First-principles data

Ge8H26Al2N4 [P-1, #2]; rVV10; volume: 12.3 Å³ per atom
GaIn2As3 [C2/m, #12], biaxially strained by -2% in the (001) plane; DFT-r2SCAN; volume: 22.1 Å³ per atom
SnAlCo2 [I4/mmm, #139]; PET-OMat-S (machine-learned potential); formation energy: -0.20 eV per atom
Co2FeS4 [C2/m, #12]; DFT-PBEsol; bulk modulus: 121 GPa
Ag6Ta7 [R-3m, #166]; DFT-r2SCAN; density: 13.91 g/cm³; mean distance to the nearest neighbour: 2.707 Å; lattice constant a: 5.226 Å; lattice constant c: 28.98 Å; mean distance from the Ag site to its 12 nearest neighbours: 2.870 Å
HT-PtTiGe [Pnma, #62], biaxially strained by -2.25% in the (001) plane; BLYP (remark: doubtful: the average over energy may be far from the value at the Fermi level itself, and can even change the other way); density of states within about 0.4 eV of the Fermi level: 0.473 states/eV per atom
Sc4Cu2AsPSe4 [C222, #21]; DFT-r2SCAN; hole mass (harmonic mean over directions): 1.047 m_e
ReMoSe4 [Cmmm]; r2SCAN+rVV10; density of states within about 0.2 eV of the Fermi level: 0.616 states/eV per atom
ordered FeCo2Si1.5Ge0.5 [Pmm2, #25], uniaxially strained by +2% along [001]; TM; net magnetic moment: 0.46 μB per atom
MgAg2SiTe4 [I-42m], -1.5% uniaxial strain along [110], other dimensions held; DFT-r2SCAN; hole mass (harmonic mean over directions): 0.289 m_e; energy relative to the unstrained cell: 1.534 meV/atom; uniaxial stress, positive in tension: -1.035 GPa
Ni4Pt2PdFe [P-4m2, #115]; PET-OMat-S (machine-learned potential); shear modulus (Hill average): 78.53 GPa; Young's modulus (Hill average): 205.0 GPa; elastic constant C11: 234.1 GPa; elastic constant C12: 146.3 GPa; elastic constant C13: 139.4 GPa; elastic constant C33: 260.1 GPa
Co4MnTe6 [R-3, #148]; DFT-HSE06 (remark: not the ground state); calculated band gap: 0.00 eV
Bi3SnGaZn [Imm2, #44], [001]–[100] shear strain: +4.5%; DFT-r2SCAN; density of states within about 0.2 eV of the Fermi level: 0.112 states/eV per atom; energy relative to the unstrained cell: 5.369 meV/atom; shear stress: 1.132 GPa
Al3Co4Nb [I4/mmm, #139]; DFT-r2SCAN; net magnetic moment: 0.28 μB per atom
SrCd4Ge3 [P4/mmm]; DFT-r2SCAN; formation energy: -0.19 eV per atom
Ni5Cu [P-6m2], -1.5% biaxial strain in the (0001) plane; DFT (LDA); energy relative to the unstrained cell: 6.517 meV/atom; mean in-plane stress, positive in tension: -7.740 GPa
Pt2Te3 [R-3m, #166]; PET-OMat-S (machine-learned potential); volume: 25.2 Å³ per atom [measured: volume = 23.54 Å³/atom (diffraction)]
HgZn4Te5 [R3m], -1% uniaxial strain along [0001]; DFT-r2SCAN; lattice constant a: 4.393 Å; lattice constant c: 53.35 Å; density: 6.145 g/cm³; mean distance to the nearest neighbour: 2.653 Å; shortest distance from Te to its first shell of neighbours: 2.629 Å; longest distance from Te to its first shell of neighbours: 2.797 Å
Ru3OsTe4Se4 [C2/m], -0.75% uniaxial strain along [100]; DFT-PBEsol; volume: 20.5 Å³ per atom
IrCoLa [Imma, #74]; DFT-PBEsol; lowest optical phonon at the zone centre (negative if imaginary): 73.25 cm⁻¹
InCo6Mn5 [Cmmm, #65]; DFT-r2SCAN; density of states within about 0.4 eV of the Fermi level: 0.759 states/eV per atom; spin polarisation near the Fermi level: 43.51 %; largest spin moment on one atom: 3.240 μB
Cu2Ni2Ir [Imm2, #44]; PBEsol+DMFT; calculated band gap: 0.00 eV
Ti3Sr2O8 [C2/m, #12]; MACE-MPA-0 (machine-learned potential); volume: 13.6 Å³ per atom
In3CuAg2 [P3m1, #156]; OFR2; density of states within about 0.2 eV of the Fermi level: 0.333 states/eV per atom